Calculated properties

Within HSE06, ScAsO3 (Pnma) is found to have a Young's modulus E from the HSE06 hybrid functional of 184 GPa, a modulus of rigidity from HSE06 of 72 GPa, a B (HSE06) of 135 GPa and a specific modulus of elasticity of 39.3 GPa cm³/g.
Gd3ScO6 (Ia-3) was studied in HSE06, where its Young's modulus E from the HSE06 hybrid functional equals 169 GPa, its modulus of rigidity from HSE06 equals 65 GPa and its bulk modulus equals 145.8 GPa.
orthorhombic calcium zirconate (Pnma) was studied in HSE06, where its Young's modulus E from the HSE06 hybrid functional equals 240 GPa, its modulus of rigidity from HSE06 equals 96 GPa, its B (HSE06) equals 164 GPa and its specific modulus of elasticity equals 51.8 GPa cm³/g. When it is measured, the Young's modulus is 180 GPa (ceramic) and the bulk modulus is 154 GPa.
sodium lanthanum oxide (NaLaO2) (R-3m) was studied in HSE06, where its Young's modulus E from the HSE06 hybrid functional equals 91 GPa, its G equals 36 GPa, its bulk modulus equals 70 GPa and its Debye temperature θD equals 351 K.
Ni5O8 (R-3m) was studied in HSE06, where its Young's modulus E from the HSE06 hybrid functional equals 196 GPa, its modulus of rigidity from HSE06 equals 78 GPa and its bulk modulus equals 133.7 GPa.
magnesium zirconate (MgZrO3) (R3c) was studied in HSE06, where its Young's modulus E from the HSE06 hybrid functional equals 232 GPa, its G equals 92 GPa, its bulk modulus equals 165 GPa, its G_min equals 85.5 GPa and its κ_min equals 1.816 W/(m·K).
cobalt dititanate (CoTi2O5) (Cmcm) was studied in HSE06, where its Young's modulus E from the HSE06 hybrid functional equals 194 GPa, its modulus of rigidity from HSE06 equals 73 GPa and its bulk modulus equals 192.7 GPa.
Within HSE06, Ca4H6O (P4_2/nmc) is found to have a Young's modulus E from the HSE06 hybrid functional of 77 GPa, a modulus of rigidity from HSE06 of 31 GPa, a B (HSE06) of 49 GPa and a specific modulus of elasticity of 40.4 GPa cm³/g.
Ba4OF6 (P4_2/nmc) was studied in HSE06, where its Young's modulus E from the HSE06 hybrid functional equals 57 GPa, its modulus of rigidity from HSE06 equals 22 GPa, its B (HSE06) equals 54 GPa and its specific modulus of elasticity equals 12.1 GPa cm³/g.
Within HSE06, Mn2Ti3O8 (C2/m) is found to have a Young's modulus E from the HSE06 hybrid functional of 104 GPa, a G of 37.5 GPa and a B (HSE06) of 158 GPa.
Mg4VO5 (C2/m) was studied in HSE06, where its Young's modulus E from the HSE06 hybrid functional equals 307 GPa, its modulus of rigidity from HSE06 equals 128 GPa, its B (HSE06) equals 171 GPa and its acoustic impedance equals 37.06 MRayl.
huebnerite manganese tungstate was studied in HSE06, where its Young's modulus E from the HSE06 hybrid functional equals 132 GPa, its modulus of rigidity from HSE06 equals 49 GPa, its B (HSE06) equals 134 GPa and its specific modulus of elasticity equals 18.3 GPa cm³/g. Experiment gives it a bulk modulus of 131 GPa (single crystal, high-pressure single-crystal diffraction of Macavei and Schulz).
Within HSE06, MgMnTi2O6 (R3) is found to have a Young's modulus E from the HSE06 hybrid functional of 214 GPa, a G of 82.3 GPa and a B (HSE06) of 178 GPa.
Within HSE06, BiNiO4 (I4_1md) is found to have a Young's modulus E from the HSE06 hybrid functional of 177 GPa, a G of 68.1 GPa, a bulk modulus of 148 GPa and a G_min of 19.2 GPa.
Within HSE06, Ba13Nb14O42 (P-1) is found to have a Young's modulus E from the HSE06 hybrid functional of 265 GPa, a modulus of rigidity from HSE06 of 105 GPa and a bulk modulus of 190.4 GPa.
Within HSE06, InGaN2 (I-42d) is found to have a Young's modulus E from the HSE06 hybrid functional of 212 GPa, a modulus of rigidity from HSE06 of 82 GPa and a bulk modulus of 168.9 GPa.
MgSn2O5 (Cmcm) was studied in HSE06, where its Young's modulus E from the HSE06 hybrid functional equals 179 GPa, its G equals 69 GPa, its bulk modulus equals 156 GPa and its Debye temperature θD equals 501.5 K.